Calculations on LiAl(CO3)2 (C2/c) with HSE yield a calculated least direct gap of 7.34 eV, a density of 2.83 g/cm³ and an energy above competing phases of 14 meV/atom. Calculations on AgFeO2 (Pna2_1) (transition: Néel) with r²SCAN+U fit to orders yield a Curie-Weiss temperature by the fit to orders of -1144 K, a magnon bandwidth by the fit to orders of 112 meV and a magnon speed by the fit to orders of 35.5 km/s. Experiment gives AgFeO2 (P63/mmc) a Curie-Weiss temperature of -122 K (from the magnetic susceptibility, on a powder). With r²SCAN, we obtain for LiLu4RhSi4 (P2_1/m) a net magnetic moment of 0.09 μB per atom. With r²SCAN, we obtain for Zr4NiCu (I422) a density of 7.23 g/cm³, an energy above competing phases of 15 meV/atom, a cohesive energy of 5.42 eV/atom and a states at Fermi level of 0.93 per eV per atom. Calculations on LiMn4O5 (P2) with r²SCAN+U yield a calculated least direct gap of 0.49 eV. Calculations on TlAgTe (P2_13) with r²SCAN+rVV10 yield a net magnetic moment of 0.00 μB per atom. Calculations on Sc2Pd2In (P4/mbm) with r²SCAN yield a volume of 19.0 Å³ per atom. With GGA-PBE, we obtain for NiWN2 (Cmcm) a formation energy of -0.10 eV per atom. With r²SCAN+rVV10, we obtain for NbOTe (P4/nmm) a lead of parallel spins over the best other order of -8.1 meV per magnetic atom. With r²SCAN, we obtain for BaBe2N2 (I4/mcm) a volume of 13.4 Å³ per atom. Calculations on CsSnSbSe3 (R3m) with HSE yield a calculated least direct gap of 1.33 eV. With r²SCAN+U, we obtain for LiFeTiO4 (Imma) a calculated least direct gap of 2.18 eV. With GW (G₀W₀@r²SCAN), we obtain for Cs2Pt3S4 (Fmmm) (start: r²SCAN) a calculated band gap of 2.79 eV. With r²SCAN, we obtain for Dy2TeS2 (Immm) a formation energy of -2.17 eV per atom. With r²SCAN, we obtain for YAuCd (P-62m) a shear modulus of 25 GPa and a Young's modulus of 70 GPa. Calculations on Rb2Pt (Fm-3m) with r²SCAN+rVV10 yield a volume of 39.0 Å³ per atom. With r²SCAN+D4, we obtain for LaBiO2Te (Cmcm) a formation energy of -2.17 eV per atom. With r²SCAN, we obtain for ScB2C (Pbam) a bulk modulus of 200 GPa. With PBEsol+DMFT at 600 K with a fixed double counting, paramagnetic, we obtain for KNi2TeSe (P4/mmm) (double counting: fixed, kelvin: 600) a paramagnet's gap by DMFT of 0.0 eV, a mass enhancement by DMFT of 1.9, an electronic heat capacity coefficient γ by DMFT, per formula unit of 25.6 mJ/(mol K²), a paramagnet's largest lasting local moment along one axis by DMFT of 0.3 μB and a largest instantaneous local moment along one axis by DMFT of 1.04 μB. Calculations on Na2HgGeSe4 (I-4) with r²SCAN yield a calculated least direct gap of 1.68 eV. With GGA-PBE, we obtain for GdYSc2O6 (Pmc2_1) a largest atomic moment of 6.78 μB, a magnetisation of 0.00 T and a lead of parallel spins over the best other order of -2 meV per magnetic atom. Calculations on Na3AgS2 (Ibam) with GGA-PBE yield a volume of 23.8 Å³ per atom. Measurements on it find a volume of 23.06 Å³/atom (diffraction). With a Pourbaix diagram (r²SCAN, with tabulated energies of ions and oxides), we obtain for K5Ni2O6 (Cm) (pH: 14) a driving force to decompose in water at pH 14 and 1.23 V of 0.57 eV per atom, a share of its atoms other than O and H that dissolve or leave as gas at pH 14 and 1.23 V of 71 % and a volume of the solids with oxygen that it turns into at pH 14 and 1.23 V, over its own of 0.2. With GGA-PBE, we obtain for TbWB4 (Cmmm) a volume of 10.7 Å³ per atom.